Simulation summary

Within r2SCAN, for the best-conducting or the mean polarisation, K2Au2Zn (I4/mmm) is found to have an energy of the lowest plasmon for the best-conducting or the mean polarisation of 7.91 eV. SrMoO4 (P21/c) was studied in r2SCAN+U, where its share of the heat-carrying phonons' scattering that is by four-phonon collisions at 300 K by the Boltzmann equation in r2SCAN+U equals 27.7 %. Mo11Zn5Li6N22 (P3m1, No. 156) was studied in r2SCAN+rVV10, where its volume equals 9.9 Å³ per atom. Within r²SCAN, Sc3TeS (P21/m, No. 11) is found to have a magnetic moment of 0.00 μB per atom. Within r²SCAN, Ga2Cd3Si2As2P2S4 (Pc, No. 7) is found to have an energy above competing phases of 23 meV/atom. Within r2SCAN+U, Mg3NiO4 (Pm-3m) is found to have a shear modulus of 129 GPa and a Young's modulus of 310 GPa. Within HSE06+D3, AlGe3Sb (Pnma, No. 62) is found to have a magnetic moment of 0.00 μB per atom. Within Boltzmann equation in r2SCAN+U, La3Co2NbO9 (P21/c) (temperature: 300) is found to have a mean width of the phonons, as a share of their frequency, in r2SCAN+U at 300 K of 3.2 % and a share of the lattice thermal conductivity that is tunnelling between modes at 300 K by the Boltzmann equation in r2SCAN+U of 26.00 %. WTa2Sb (P42/mmc, No. 131) was studied in Meep, on r2SCAN+rVV10, where its contrast of the mask's dense lines equals 94.5 % and its mask's difference in best focus between two pitches equals 7.0 nm. Within r2SCAN+rVV10, Pd3CuO4 (Pmna, No. 53) is found to have a formation energy of -0.69 eV per atom. Experiment gives WV2O6 (P42/mnm) a volume of 10.55 Å³/atom (diffraction). Within r2SCAN+U, WV2O6 (P321, No. 150) is found to have a volume of 10.6 Å³ per atom. A (010) slab of Ge3SiO8 (Immm, No. 71) was studied in r²SCAN, where its surface energy equals 1.20 J/m². GaGeNbO6 (P-421m, No. 113) was studied in HSE, where its magnetic moment equals 0.00 μB per atom. Within DD-r2SCANH with spin-orbit coupling, KNb(BO3)2 (R-3) is found to have a calculated band gap of 5.83 eV. Within r²SCAN, ScAl3O6 (Pbcn) is found to have a calculated band gap of 4.79 eV. Within r²SCAN, a (100) slab of c-zirconium(IV) nitride is found to have a surface energy of 2.10 J/m². VBrF2 (C2/m, No. 12) was studied in r2SCAN+U+rVV10, where its volume equals 18.0 Å³ per atom. A (111) slab of C5H8ON2F4 (C2/c, No. 15) was studied in r2SCAN+rVV10, where its ionization energy equals 6.18 eV. A (111) slab of Ru3Ti3AsP2 (Pnma, No. 62) was studied in r2SCAN+rVV10, where its work function equals 4.19 eV. CsRb2Hf3Ge3TaO16 (Cm) was studied in r2SCANh, where its volume equals 21.0 Å³ per atom. Within r²SCAN, Mo6MgLi2CN8 (R3m, No. 160) is found to have a logarithmic mean energy of the phonons that couple in r2SCAN of 36.6 meV and a product of λ and the phonons' mean square energy in r2SCAN of 683 meV². wurtzite boron arsenide (P63mc, No. 186) was studied in HSEsol, where its static dielectric constant equals 8.9. Within r2SCAN, for the best-conducting or the mean polarisation, Pd2Cu5Be5 (P4/nmm) (remark: above a zero of ε1 at 4.08 eV that is too damped to count) is found to have an energy of the lowest plasmon for the best-conducting or the mean polarisation of 16.04 eV. Within r²SCAN, Li4Cu8GeSi3 (Pm-3m) is found to have a formation energy of -0.20 eV per atom.